When Sc₂Hf₅O₁₃ [P1, triclinic] is calculated with HSE06 hybrid DFT, the calculated lowest direct bandgap is 6.19 eV, the crystal density is 8.77 g/cm^3 and the energy above the convex hull of competing phases is 33 meV/atom.
When tetragonal TlInSe2 [I4/mcm] is calculated with LAK, the calculated lowest direct bandgap is 1.44 eV. As measured, it has a smallest direct gap of 1.36 eV (TlSe type, single crystal, forbidden direct transition fit, optical absorption).
When CuAl2O3(OH) [Pmn21] is calculated with HSE06 hybrid DFT, the calculated lowest direct bandgap is 4.16 eV.
When Pb₃Mn₂V₃O₁₂F [P6₃/m, hexagonal] is calculated with HSE06 hybrid DFT, the calculated lowest direct bandgap is 4.12 eV.
When KLiCuPO₄ [P2₁, monoclinic] is calculated with HSE06 hybrid DFT, the calculated lowest direct bandgap is 4.74 eV, the crystal density is 3.15 g/cm^3 and the energy above the convex hull of competing phases is 79 meV/atom.
We ran HSE06 hybrid DFT on LiCa₃FeO₆ [R3̄c, rhombohedral] and found that its calculated lowest direct bandgap is 2.93 eV.
We ran HSE06 hybrid DFT on MoTeSe [Pnnm, orthorhombic] and found that its calculated lowest direct bandgap is 1.51 eV and its calculated band gap with SOC is 1.38 eV.
We ran HSE06 hybrid DFT on Li₂HoYTe₄ [P3m1, trigonal] (remark: 4f levels left out) and found that its calculated lowest direct bandgap is 2.91 eV and its calculated band gap with SOC is 1.69 eV.
When LiBa₂Mg₂Al₅N₈ [P1̄, triclinic] is calculated with HSE06 hybrid DFT, the calculated lowest direct bandgap is 3.75 eV, the calculated band gap with SOC is 3.60 eV and the energy above the convex hull of competing phases is 12 meV/atom.
When ZrTiFeNiSb₂ [R3m, rhombohedral] is calculated with HSE06 hybrid DFT, the calculated lowest direct bandgap is 1.79 eV and the calculated band gap with SOC is 1.50 eV.
When CsLiAl₄Sb₂Te₄ [P1, triclinic] is calculated with HSE06 hybrid DFT, the calculated lowest direct bandgap is 1.86 eV and the calculated band gap with SOC is 1.72 eV.
We ran r2SCAN meta-GGA on LiYF₄ (yttrium lithium fluoride) [I4₁/a, tetragonal] and found that its calculated lowest direct bandgap is 8.96 eV. Experimentally, it has a band gap of 10.0 eV (scheelite).
We ran HSE06 hybrid DFT on TlVCl3 [P63/mmc] and found that its calculated lowest direct bandgap is 3.55 eV and its calculated band gap with SOC is 3.07 eV.
We ran HSE06 hybrid DFT on 4H-strontium manganite [P6₃/mmc, hexagonal] and found that its calculated lowest direct bandgap is 3.53 eV. In the lab, SrMnO3 (4H hexagonal perovskite, P63/mmc) shows a band gap of 2.5 eV (film, UV-Vis transmission).
When KAu₃S₂ [P3̄m1, trigonal] is calculated with r2SCAN meta-GGA, the calculated lowest direct bandgap is 2.26 eV.
We ran HSE06 hybrid DFT on MgSe (magnesium selenide) [P6₃/mmc, hexagonal] and found that its calculated lowest direct bandgap is 3.51 eV and its calculated band gap with SOC is 2.92 eV. Measurements on MgSe (zinc blende, F-43m) find a band gap of 4.05 eV (300 K).
When MgGaGeN3 [P3m1] is calculated with HSE06 hybrid DFT, the calculated lowest direct bandgap is 2.82 eV and the calculated band gap with SOC is 2.82 eV.
When NaAl₇O₂N₆ [P2/m, monoclinic] is calculated with HSE06 hybrid DFT, the calculated lowest direct bandgap is 4.48 eV.
We ran HSE06 hybrid DFT on AgPt2Se3 [P-3m1] and found that its calculated lowest direct bandgap is 0.67 eV.
When Cs₆Sb₂Se₇ [P2₁, monoclinic] is calculated with HSE06+D3, the calculated lowest direct bandgap is 2.08 eV, the calculated band gap with SOC is 2.03 eV, the crystal density is 4.46 g/cm^3 and the energy above the convex hull of competing phases is 12 meV/atom.
When SrCaSiO4 [Pnma] is calculated with HSE06 hybrid DFT, the calculated lowest direct bandgap is 5.34 eV.
We ran HSE06 hybrid DFT on MgZnWO₅ [C2/c, monoclinic] and found that its calculated lowest direct bandgap is 4.70 eV and its calculated band gap with SOC is 4.66 eV.
We ran HSE06 hybrid DFT on SiC₃ [I4̄2d, tetragonal] and found that its calculated lowest direct bandgap is 2.33 eV.
We ran HSE06 hybrid DFT on MgCdS2 [P41212] and found that its calculated lowest direct bandgap is 3.35 eV and its crystal density is 3.31 g/cm^3.
When Rb₂PtTeO₅ [P2₁/m, monoclinic] is calculated with HSE06 hybrid DFT, the calculated lowest direct bandgap is 3.15 eV.
We ran HSE06 hybrid DFT on double perovskite Sr₂CaMoO₆ and found that its calculated lowest direct bandgap is 3.83 eV. When it is measured, the band gap is 2.7 eV (powder, diffuse reflectance).
When Ba2CaH2O2 [I4/mmm] is calculated with HSE06 hybrid DFT, the calculated lowest direct bandgap is 4.61 eV, the calculated band gap with SOC is 4.14 eV, the crystal density is 4.25 g/cm^3 and the energy above the convex hull of competing phases is 56 meV/atom.
We ran HSE06 hybrid DFT on AlWO4 [C2/m] and found that its calculated lowest direct bandgap is 2.39 eV, its crystal density is 7.73 g/cm^3 and its energy above the convex hull of competing phases is -12 meV/atom. Experiment gives it a density of 7.69 g/cm³ (single crystal).
We ran HSE06 hybrid DFT on SiS2 [P21/c] and found that its calculated lowest direct bandgap is 4.52 eV.
When Sr₄SnTeSe [I2₁2₁2₁, orthorhombic] is calculated with HSE06 hybrid DFT, the calculated lowest direct bandgap is 1.11 eV and the calculated band gap with SOC is 1.03 eV.
We ran HSE06 hybrid DFT on LaV₃O₉ [P2₁/m, monoclinic] and found that its calculated lowest direct bandgap is 4.38 eV, its crystal density is 4.16 g/cm^3 and its energy above the convex hull of competing phases is 23 meV/atom.
When Ca₂(CN₂)F₂ [P3̄m1, trigonal] is calculated with HSE06 hybrid DFT, the calculated lowest direct bandgap is 5.44 eV.